Calculated properties

MnFe2Al3 [Cmmm] was studied in r2SCAN meta-GGA, where its unit-cell parameter a equals 5.019 Å, its length of lattice vector b equals 8.785 Å, its lattice constant c equals 4.211 Å, its ρ_calc equals 4.428 g/cm3, its nearest-neighbor distance averaged over all atoms equals 2.518 Å and its mean bond length at the Al site for 6-fold coordination equals 2.549 Å.

Within r2SCAN meta-GGA, KPtO6I [P312] is found to have a unit-cell parameter a of 5.184 Å, a lattice constant c of 6.018 Å, a ρ_calc of 5.419 g/cm3 and a nearest-neighbor distance averaged over all atoms of 2.013 Å.

Within r2SCAN meta-GGA, Al4P2AsSb [Amm2] (biaxially strained by +0.75% in the (001) plane) is found to have a unit-cell parameter a of 4.058 Å, a length of lattice vector b of 8.122 Å, a lattice constant c of 11.32 Å, a ρ_calc of 3.262 g/cm3, a nearest-neighbor distance averaged over all atoms of 2.436 Å and a d_min(As–first shell) of 2.469 Å.

orthorhombic tungsten(VI) oxide [Pbcn] was studied in HSE06 hybrid DFT, where its unit-cell parameter a equals 7.561 Å, its length of lattice vector b equals 7.731 Å, its lattice constant c equals 7.556 Å and its ρ_calc equals 6.973 g/cm3. In experiments on WO3 (Pbcn), the density is 7160 kg/m³ (orthorhombic, 298 K).

Within HSE06 hybrid DFT, CsRbPtH2 [R3m] is found to have a unit-cell parameter a of 5.419 Å, a lattice constant c of 18.25 Å, a ρ_calc of 4.460 g/cm3 and a nearest-neighbor distance averaged over all atoms of 2.186 Å.

TlHSe [P-1] was studied in HSE06+D3, where its unit-cell parameter a equals 4.143 Å, its length of lattice vector b equals 4.144 Å, its lattice constant c equals 10.53 Å, its ρ_calc equals 6.035 g/cm3, its nearest-neighbor distance averaged over all atoms equals 2.054 Å and its mean bond length at the Se site for 9-fold coordination equals 3.260 Å.

HfZr3Pd2 [P4mm] was studied in r2SCAN meta-GGA, where its unit-cell parameter a equals 3.318 Å, its lattice constant c equals 10.81 Å, its ρ_calc equals 9.280 g/cm3, its nearest-neighbor distance averaged over all atoms equals 2.888 Å, its d_min(Zr–first shell) equals 2.889 Å and its maximum distance from Zr to its first-shell neighbors equals 3.770 Å.

Ca3Cu2Zn2P4 [P-3m1] was studied in r2SCAN meta-GGA, where its unit-cell parameter a equals 4.014 Å, its lattice constant c equals 14.68 Å, its ρ_calc equals 4.071 g/cm3 and its nearest-neighbor distance averaged over all atoms equals 2.532 Å. Measurements on Ca3Cu2Zn2P4 (P-3m1) find a = 4.034, c = 14.604 Å (diffraction).

FeGa2Te4 [P-42m] (under uniaxial strain of -3.6% in the [001] direction) was studied in r2SCAN meta-GGA (remark: not the ground state), where its unit-cell parameter a equals 5.982 Å, its lattice constant c equals 5.927 Å, its ρ_calc equals 5.524 g/cm3, its nearest-neighbor distance averaged over all atoms equals 2.624 Å, its d_min(Ga–first shell) equals 2.647 Å and its maximum distance from Ga to its first-shell neighbors equals 2.647 Å.

InGaAlPAs2 [Cm] was studied in r2SCAN meta-GGA, where its unit-cell parameter a equals 13.45 Å, its length of lattice vector b equals 4.063 Å, its lattice constant c equals 5.757 Å, its ρ_calc equals 4.584 g/cm3, its nearest-neighbor distance averaged over all atoms equals 2.426 Å and its mean bond length at the Ga site for 4-fold coordination equals 2.439 Å.

Within r2SCAN meta-GGA, WRu2Ni [P4/mmm] is found to have a unit-cell parameter a of 3.819 Å, a lattice constant c of 3.647 Å, a ρ_calc of 13.88 g/cm3 and a nearest-neighbor distance averaged over all atoms of 2.640 Å.

Within r2SCAN meta-GGA, Ti4PtCu [Cmmm] is found to have a unit-cell parameter a of 4.314 Å, a length of lattice vector b of 10.06 Å, a lattice constant c of 4.309 Å, a ρ_calc of 7.995 g/cm3, a nearest-neighbor distance averaged over all atoms of 2.704 Å and a mean bond length at the Pt site for 12-fold coordination of 2.819 Å.